Computed values

Q: What does PBEsol give for Sr$_2$Sn$_2$O$_5$Te (#97) (under an applied pressure of 2 GPa) (remark: doubtful)?
A: The volume is 16 Å³ per atom.

Task: estimate the PET-MAD-S 1.6+D3(BJ) (machine-learned potential) result for InSb (indium monoantimonide).
Answer: volume 34 Å³ per atom
Experiment gives InSb (F-43m) a volume of 33.98 Å³/atom (diffraction).

Task: estimate the PET-MAD-S 1.6 (machine-learned potential) result for TiTaAl$_6$ (#65) (-2% equibiaxial strain in (001)).
Answer: volume 15 Å³ per atom

Q: What does PBEsol give for V$_4$FeS$_8$ (#216)?
A: The volume is 16 Å³ per atom.